Calculated properties

| crystal | symmetry | measured | functional | remark | formation energy [eV/atom] |
|---|---|---|---|---|---|
| MoNbTaP3 | R3, No. 146 | - | DFT-PBE | doubtful: it includes the strain energy of another functional's geometry | -0.87 |
| hexagonal GeSb4Te7 | - | formation enthalpy -0.11687 eV/atom (layered tetradymite-like, 298 K, silver-saturated, extrapolated from 455-505 K, EMF of galvanic cells) | DFT (r2SCAN) | doubtful: it includes the strain energy of another functional's geometry | -0.11 |
| InAl3O6 | R3, No. 146 | - | SevenNet-l3i5 (machine-learned potential) | - | -2.60 |
| ZrSiO4 | P21/m, No. 11 | ZrSiO4 (I41/amd): formation enthalpy -2034 kJ/mol | DFT-PBEsol | - | -3.06 |
| Ga3InSb3As | Amm2, No. 38 | - | DFT-PBE | - | -0.14 |
| ZnSnSeTe | P3m1, No. 156 | - | DFT-PBE | - | -0.31 |
| W2SSe3 | P3m1, No. 156 | - | DFT-PBE | doubtful: it includes the strain energy of another functional's geometry | -0.60 |
| Ru5Nb4Ti | P4/mmm, No. 123 | - | DFT (r2SCAN) | - | -0.36 |
| RbScTiO4 | I4mm | - | DFT-PBEsol | - | -2.74 |
| GaAlNP | R3m | - | DFT (r2SCAN) | - | -0.51 |
| Ga2AlN3 | Imm2, No. 44 | - | DFT-PBEsol | - | -0.87 |
| Ni2CaAs2 | I4/mmm, No. 139 | - | DFT (r2SCAN) | - | -0.74 |
| NaCoZr2F11 | C2/m | - | DFT-PBE | - | -3.23 |
| Fe4S2TeSe | P-6m2, No. 187 | - | DFT-PBEsol | - | -0.13 |
| Mg4CdSnO6 | P-3m1 | - | DFT-PBEsol | - | -2.14 |
| NbW2VS8 | Pmm2, No. 25 | - | optB88-vdW | doubtful: it includes the strain energy of another functional's geometry | -1.23 |